Calculated properties

According to GGA-PBEsol, diyttrium carbide (Y2C) (R-3m) (uniaxial [0001] strain of -3%) has a lattice parameter a of 3.576 angstrom, a c-axis lattice parameter of 17.72 angstrom, a ρ of 4.819 g/cm3, an average nearest-neighbor distance ⟨d_NN⟩ of 2.452 angstrom, a shortest bond length from C to its first coordination sphere of 2.452 angstrom and a d_max from C to its first coordination shell of 2.452 angstrom. Measurements on unstrained Y2C (R-3m) find a = 3.616, c = 17.965 Å.
At the GGA-PBEsol level, strontium nitride hydride (Sr2NH) (R-3m) shows a volume per atom of 19.3 Å3/atom.